At the r2SCAN+rVV10 level, K2Sr4Ti5O14Cl2 (space group Fmm2) shows a volume of 13.4 Å³/atom.
At the DFT (r2SCAN) level, Zr5Ge4 (space group No. 1) shows a density of 6.92 g/cm³, an energy above competing phases of 86 meV/atom, a cohesive energy of 5.72 eV/atom and a states at Fermi level of 0.50 per eV per atom.
According to hybrid DFT (HSE06), Ge4V4Re2O25 (space group No. 2) has a theoretical band gap of 5.12 eV.
At the optB86b-vdW level, YGeTe (space group No. 129) shows a density of 6.42 g/cm³, an energy above competing phases of 61 meV/atom and a states at Fermi level of 0.54 per eV per atom.
According to DFT (r2SCAN), InTa6Si6N15 (space group No. 189) has an energy of formation of -1.17 eV/atom.
At the hybrid DFT (HSE06) level, GeSi3O8 (space group Cc) shows a theoretical least direct gap of 6.96 eV and a theoretical band gap with spin-orbit coupling of 6.75 eV.
At the r2SCAN, of the electrons alone, at long wavelengths level, CdAl2O4 (space group Pnma) shows a refractive index of 1.929 and a birefringence of 0.038.
In experiments on Sr2MgSi2O7 (P-421m), the bulk modulus is 107 GPa (high-pressure synchrotron X-ray diffraction). According to r2SCAN+rVV10, Sr-åkermanite (strontium magnesium disilicate) has a bulk modulus of 97 GPa.
According to DFT (r2SCAN), Ba2Cu2O3 (space group No. 12) has a net moment of 0.00 μB/atom.
At the DFT (r2SCAN) level, Zr5In7Ga5Sn3 (space group No. 66) shows a shear modulus of 64 GPa and a Young's modulus of 156 GPa.
According to hybrid DFT (HSE06), Ag2SiS3 (space group Cmc21) has a theoretical band gap of 2.31 eV.
According to DFT (r2SCAN), BaAgPO4 (space group No. 14) has an overpotential of oxygen evolution of 0.97 V, a free energy of the step from OH to O of 2.20 eV, a free energy of adsorbed OH of 2.13 eV and a distance from 1.6 eV of the free energy of the step from OH to O of 0.60 eV.
According to DFT (r2SCAN), Cs10Si4Te3 (space group P1) has a shear modulus of 4 GPa and a Young's modulus of 10 GPa.
According to DFT (r2SCAN), the (001) surface of TiNi2Hg (space group Pmma) (no spin) has a work function of 4.57 eV.
According to DFT (r2SCAN), CoCuGe2 (space group No. 4) has a density of 8.34 g/cm³, an energy above competing phases of 247 meV/atom, a cohesive energy of 3.90 eV/atom and a states at Fermi level of 0.28 per eV per atom.
According to the study of a defect in HSE06 (with r2SCAN+rVV10's lattice and size correction), a H_i center in HgCd2F6 (space group No. 151) has a formation energy of interstitial H⁺ at the valence-band top, from H2 gas, by HSE06 of -2.49 eV.
According to r2SCAN+rVV10, the TlNb8P4Se8(0001) surface (space group No. 187) has a work function of 4.47 eV.
According to DFT (r2SCAN), Y2Ni7Pt48Zn7 (space group Fm-3m) (remark: the magnetic order is undecided) has a net moment of 0.20 μB/atom.
According to hybrid DFT (HSE06), Sr2Sc2O5 (space group No. 46) has a theoretical band gap of 4.75 eV.
According to hybrid DFT (HSE06), GeTeSe (space group No. 24) has a theoretical band gap of 1.27 eV.
According to hybrid DFT (HSE06), BiICl4 (space group C2/c) has a theoretical least direct gap of 3.23 eV.
According to DFT (r2SCAN), Zn24Be3S26 (space group No. 8) has a bulk modulus of 69 GPa.
At the DFT (r2SCAN) level, the half-Heusler ZrNiSb(100) surface (treated as non-magnetic) shows a work function of 3.94 eV.
At the DFT (r2SCAN) level, Rb2NaPO4 (space group No. 198) (remark: with most of the surface rearranged) shows a mean surface energy of the equilibrium shape of 0.38 J/m², a flatness of the equilibrium shape of 1, an elongation of the equilibrium shape of 1 and a formation energy of a 5 nm particle of -2.288 eV per atom.